DFT results

Crystal & Symmetry & Method & Volume [Å³ per atom] & experiment \\
\hline
Ba2La2Nd2Mg3HfTa2O18 & P2_1/c & r2SCAN meta-GGA & 13.0 & - \\
sodium iron palladium oxide NaFePdO4 & P2/m & r2SCAN+U & 12.3 & - \\
copper aluminum selenide CuAl3Se & P-3m1 & r2SCAN meta-GGA & 19.2 & - \\
manganese platinum oxide MnPtO4 & P2/m & r2SCAN+U & 10.1 & - \\
MgCoGa4 & Pmma & r2SCAN meta-GGA & 15.7 & - \\
ZrTi4Mo intermetallic & P-3m1 & r2SCAN meta-GGA & 17.9 & - \\
Co3Pt & I4/mmm & r2SCAN meta-GGA & 12.2 & - \\
MoTeCl3O2F3 & Cm & r2SCAN+rVV10 & 18.4 & - \\
sodium silver titanium selenide NaAgTiSe3 & P-31m & r2SCAN+rVV10 & 23.2 & - \\
Hf3C2Cl2 & R-3m & r2SCAN meta-GGA & 16.7 & - \\
cesium copper tin telluride Cs3CuSnTe4 & P2_12_12_1 & r2SCAN meta-GGA & 42.4 & - \\
Ge2N2Te & Cmc2_1 & r2SCAN meta-GGA & 18.5 & - \\
gadolinium molybdenum oxide Gd2Mo3O12 & C2/c & r2SCAN meta-GGA & 13.8 & volume = 13.74 Å³/atom (300 K, diffraction) \\
gallium niobium sulfide GaNb3S6 & P6_322 & HSE06 hybrid DFT & 17.6 & - \\
Ba3Hf3Si2O13 & P-62m & r2SCAN meta-GGA & 14.4 & - \\
AgAlP2S6 & Pbca & HSE06+D3 & 21.6 & - \\
AlSi3O2N4H & Amm2 & r2SCAN meta-GGA & 9.9 & - \\
ThPt2B2C & I4/mmm & r2SCAN meta-GGA & 13.3 & - \\
FeCo10B3 & Fm-3m & r2SCAN meta-GGA & 9.9 & - \\
VO(PO4) & P4/n & r2SCAN+rVV10 & 10.9 & VO(PO4) (Pnma): volume = 11.87 Å³/atom (diffraction) \\
CuHg intermetallic & Pm-3m & r2SCAN+rVV10 & 15.8 & - \\
L12 TaCo3 & Pm-3m & r2SCAN meta-GGA & 11.8 & volume = 12.36 Å³/atom (diffraction) \\
BeGeP2 & Pmma & r2SCAN meta-GGA & 17.5 & - \\
Si16C15N & I-43m & r2SCAN meta-GGA & 10.2 & - \\
CsWReSiN6 & I4_1/a & r2SCAN meta-GGA & 19.9 & - \\
orthorhombic Y2W3O12 & - & r2SCAN meta-GGA & 21.1 & - \\
AcZrNbO6 & Pna21 & PBE0 & 13.9 & - \\
Ba2SrTeO6 & R-3 & HSE06 hybrid DFT & 15.8 & - \\
Ca2Sn3Si3O11 & P-6 & r2SCAN+rVV10 & 14.7 & - \\
lanthanum bismuth vanadium oxide La2BiV3O12 & C2/c & r2SCAN meta-GGA & 13.2 & - \\
K2(NO3)(N3) & Pmn2_1 & r2SCAN+rVV10 & 14.5 & - \\
nickel copper phosphide NiCuP4 & P2/m & r2SCAN meta-GGA & 14.5 & - \\